Computed values

Q: What does DFT (PBEsol) give for SrZn₂Ge₂ [I4/mmm]?
A: The density of states within about 0.2 eV of the Fermi level is 0.230 states/eV per atom.

Q: What does DFT (PBE) give for CePbSc₂O₆ [R32]?
A: The hole mass (harmonic mean over directions) is 2.962 m_e.

Q: What does DFT (r2SCAN) give for CrPd₃ [R-3m] (at the lattice parameters of CrNi₃)?
A: The density of states within about 0.2 eV of the Fermi level is 0.813 states/eV per atom and the mean Fermi velocity is 4.729 10⁵ m/s.

Task: estimate the RPBE result for scandium niobate [P-4m2].
Answer: theoretical smallest direct gap 2.147 eV
Measurements on ScNbO4 (monoclinic wolframite-type, P2/c) find a band gap of 4.8 eV (powder, UV-vis diffuse reflectance).

Q: What does DFT (PBE) give for lithium iron phosphate [I-4] (antiferromagnetic order between adjacent (110) planes)?
A: The net magnetic moment is 0.0 μB/atom.
As measured, LiFePO4 (orthorhombic olivine, Pnma) has a saturation moment per atom of 0.6286 μB (single crystal, in a saturating field, 5 K, pulsed-field magnetization).

Q: What does mBJ give for ordered InP₀.₂₅As₀.₇₅ [Amm2]?
A: The theoretical band gap is 0.8 eV.

Q: What does DFT (r2SCAN) give for GaAlNP [P3m1]?
A: The lattice constant a is 3.513 Å, the lattice constant c is 5.800 Å, the density is 3.795 g/cm³ and the mean distance to the nearest neighbour is 2.034 Å.

Q: What does r2SCAN+D3(BJ) give for gamma-silicon nitride (biaxially strained by -1.5% in the (001) plane)?
A: The mean electron effective mass is 0.38 m_e.
In the lab, Si3N4 (amorphous) shows an electron mass of 0.5 m_e (film, approximate value).

Q: What does DFT (r2SCAN) give for cotunnite (lead chloride) (+2.25% (010) biaxial strain, out-of-plane dimension fixed)?
A: The mean distance to the nearest neighbour is 2.839 Å, the shortest distance from Cl to its first shell of neighbours is 2.807 Å and the longest distance from Cl to its first shell of neighbours is 3.242 Å.

Task: estimate the DFT (PBE) result for PtPdNi₂ [R3m].
Answer: density of states within about 0.2 eV of the Fermi level 1.516 states/eV per atom, mean Fermi velocity 2.761 10⁵ m/s, spin polarisation near the Fermi level -65.25 % and largest spin moment on one atom 0.797 μB

Task: estimate the LDA (VWN) result for ordered Mg₀.₅Zn₀.₅S₀.₅Se₀.₅ [P3m1] (+1.6% uniaxial deformation along [0001]).
Answer: theoretical band gap 1.7 eV

Q: What does vdW-DF-cx give for LaYC2I2 [Cm] (+3.6% biaxial strain in the (001) plane, other dimensions held)?
A: The density of states within about 0.2 eV of the Fermi level is 0.310 states/eV per atom, the energy relative to the unstrained cell is 18.18 meV/atom and the mean in-plane stress, positive in tension is 2.868 GPa.

Task: estimate the PET-OMAD-S (machine-learned potential) result for B3 aluminum phosphide.
Answer: Vickers hardness (empirical estimate) 6.489 GPa, longitudinal speed of sound in a polycrystal 7.721 km/s, transverse speed of sound in a polycrystal 4.275 km/s and elastic Debye temperature 518.4 K
In experiments on AlP (F-43m), the Vickers hardness is 9.4 GPa (zincblende) and the Debye temperature is 687 K (300 K).

Q: What does DFT (LDA) give for WAs2O7 [P21/c] (+2.4% biaxial strain in the (010) plane)?
A: The mean electron effective mass is 1.07 m_e.

Q: What does PET-OMAD-S (machine-learned potential) give for ruthenium?
A: The elastic constant C44 is 173.6 GPa, the Poisson's ratio (Hill average) is 0.254, the longitudinal speed of sound in a polycrystal is 6.790 km/s, the transverse speed of sound in a polycrystal is 3.900 km/s and the elastic Debye temperature is 544.1 K.
In the lab, it shows a C44 of 181 GPa (hexagonal, single crystal, 298 K), a Poisson's ratio of 0.25 (hcp, 298 K, annealed), a longitudinal speed of sound of 6.534 km/s (298 K), a transverse speed of sound of 3.74 km/s (hcp) and a Debye temperature of 555 K (compiled low-temperature limit).

Q: What does DFT (PBEsol) give for CrMnB₈ [C2/m] (biaxially strained by +0.5% in the (001) plane)?
A: The net magnetic moment is 0.1 μB/atom.

Task: estimate the DFT (PBEsol) result for AgCu2Sn [Pmn21].
Answer: longest distance from Cu to its first shell of neighbours 3.065 Å

Q: What does DFT (PBEsol) give for 2H delafossite copper aluminum oxide (biaxially strained by -1% in the (0001) plane) (remark: doubtful)?
A: The strain normal to the (0001) plane is 0.353 %.

Q: What does GW (G0W0 from LDA) give for ordered MoSe₀.₅Te₁.₅ [P3m1] (remark: doubtful)?
A: The theoretical smallest direct gap is 1.112 eV.

Task: estimate the PET-OMat-S (machine-learned potential) result for ordered NbWAs₁.₅P₂.₅ [Cm] (+2% uniaxial deformation along [010]).
Answer: volume 17 Å³/atom

Task: estimate the PET-OMat-S (machine-learned potential) result for Na3As-type sodium antimonide (uniaxially strained by +3% along [1-100], zero transverse strain) (remark: without LO-TO splitting).
Answer: highest zone-center phonon frequency 189 cm-1

Task: estimate the hybrid DFT (HSE06) result for Sc₂Ge₂Te₅ [P-3m1].
Answer: theoretical smallest direct gap 1.060 eV

Q: What does DFT (r2SCAN) give for ordered Ba₀.₅Sr₀.₅HfO₃ [P4/mmm] (+2% uniaxial deformation along [010])?
A: The energy relative to the unstrained cell is 4.439 meV/atom and the uniaxial stress, positive in tension is 4.979 GPa.

Q: What does DFT (LDA) give for TiN [Fm-3m] (on the lattice of TiC)?
A: The bulk modulus is 249 GPa.
Experiment gives unstrained TiN (rock-salt, Fm-3m) a bulk modulus of 318 GPa.